Calculated properties

When AlIn2GaP4 (space group Pm) is calculated with SCAN, the average volume per atom is 23 Å³ per atom.

When vacancy-ordered double perovskite TiK2Cl6 (space group Fm-3m, No. 225) is calculated with DFT-LDA, the average volume per atom is 23 Å³ per atom. In the lab, it shows a volume of 26.08 Å³/atom (diffraction).

We ran DFT (r2SCAN) on ZrHf3CN3 (space group Amm2, No. 38) and found that its average volume per atom is 12 Å³ per atom.

We ran DFT (PBEsol) on SnPb2CGe2 (space group C2) and found that its average volume per atom is 26 Å³ per atom.

We ran DFT (PBEsol) on MoW (space group Pmm2, No. 25) and found that its average volume per atom is 16 Å³ per atom.

When Zn3CdS4 (space group Amm2, No. 38) is calculated with DFT (PBEsol), the average volume per atom is 22 Å³ per atom.

We ran DFT (PBE) on anatase HfO2 and found that its average volume per atom is 14 Å³ per atom. Experimentally, HfO2 (P21/c) has a volume of 11.53 Å³/atom (diffraction).

We ran DFT (r2SCAN) on SnAlNb6 (space group Pm-3, No. 200) and found that its average volume per atom is 18 Å³ per atom.

We ran EAM (force field) on PtAg (space group P4/mmm, No. 123) and found that its average volume per atom is 15 Å³ per atom.

When Si4Ge3Sn (space group P3m1, No. 156) is calculated with DFT (PBE), the average volume per atom is 23 Å³ per atom.

We ran PBE+D3(BJ) on As2SSe2 (space group Cm, No. 8) and found that its average volume per atom is 22 Å³ per atom.

When Cd4ZnSe5 (space group Cm, No. 8) is calculated with DFT-LDA, the average volume per atom is 26 Å³ per atom.

We ran DFT (PBEsol) on GeSiO4 (space group P2_1/c, No. 14) and found that its average volume per atom is 9 Å³ per atom.

We ran PET-OMAD-S+D3(BJ) (machine-learned potential) on Al4AsSb3 (space group Pmm2) and found that its average volume per atom is 27 Å³ per atom.

We ran rigid-ion Morse (force field) on NiMg3O4 (space group Pm-3m, No. 221) (remark: not the ground state) and found that its average volume per atom is 9 Å³ per atom.

We ran DFT (r2SCAN) on AlB3N2P2 (space group Imm2, No. 44) and found that its average volume per atom is 14 Å³ per atom.

When Ta4CN3 (space group Fmm2, No. 42) is calculated with PET-MAD-S 1.6 (machine-learned potential), the average volume per atom is 11 Å³ per atom.

When TiHfO4 (space group Pmc2_1, No. 26) is calculated with SevenNet-0 (machine-learned potential) (remark: doubtful), the average volume per atom is 19 Å³ per atom.

We ran Stillinger-Weber (force field) on Zn6Se2STe3 (space group P31m, No. 157) and found that its average volume per atom is 25 Å³ per atom.

When ZnCd (space group P-6m2, No. 187) is calculated with DFT (PBE), the average volume per atom is 19 Å³ per atom.

We ran MACE-MPA-0 (machine-learned potential) on InGaBi2 (space group P3m1) and found that its average volume per atom is 36 Å³ per atom.

We ran DFT (PBEsol) on VTl3SeS3 (space group R3m, No. 160) and found that its average volume per atom is 26 Å³ per atom.

We ran WC on zinc blende HgSe (space group F-43m, No. 216) and found that its average volume per atom is 29 Å³ per atom. In experiments on it, the volume is 28.15 Å³/atom (diffraction).

We ran DFT (PBEsol) on Nb2CN (space group P-6m2, No. 187) and found that its average volume per atom is 11 Å³ per atom.

We ran rigid-ion Morse (force field) on GeO2 (space group P1, No. 1) and found that its average volume per atom is 22 Å³ per atom. Experimentally, GeO2 (P42/mnm) has a volume of 9.22 Å³/atom (diffraction).

When In2TeSe (space group R3m, No. 160) is calculated with DFT-LDA, the average volume per atom is 31 Å³ per atom.

When HfBa2O4 (space group I4/mmm, No. 139) is calculated with DFT (PBE), the average volume per atom is 17 Å³ per atom.

When ZrO2 (space group P42/nmc) is calculated with SevenNet-l3i5+D3(BJ) (machine-learned potential), the average volume per atom is 11 Å³ per atom. When it is measured, the volume is 11.13 Å³/atom (diffraction).

When PdRh (space group R-3m, No. 166) is calculated with PET-OMat-S (machine-learned potential), the average volume per atom is 15 Å³ per atom.

We ran DFT (PBEsol) on Ge4SnSiN8 (space group R3m, No. 160) and found that its average volume per atom is 10 Å³ per atom.

When Ag (space group Im-3m, No. 229) is calculated with DFT (PBEsol), the average volume per atom is 17 Å³ per atom. When Ag (Fm-3m) is measured, the volume is 17.05 Å³/atom (293 K, diffraction).

We ran DFT-LDA on Ag7Au5In2Sn2 (space group I-42m) and found that its average volume per atom is 18 Å³ per atom.